BaFeO4 (Pnma): calculated and measured properties

Volume: calculated: r²SCAN+rVV10 14.83 Å³/atom; r²SCANh 15.11 Å³/atom; r²SCAN 15.17 Å³/atom; HSE06 15.4 Å³/atom; r²SCAN+U 15.17 Å³/atom | measured: 15.08 Å³/atom (diffraction)